| Formula | System | Theory | Result | lab value |
|---|---|---|---|---|
| beta-quartz germanium dioxide | - | GGA-PBEsol | average electron effective mass 0.39 m0 | - |
| hexagonal cadmium telluride | -1% biaxial strain in the (11-20) plane | bond-order (force field) | average volume per atom 33.7 Å³/atom | unstrained CdTe (F-43m): volume 34.01 Å³/atom (diffraction) |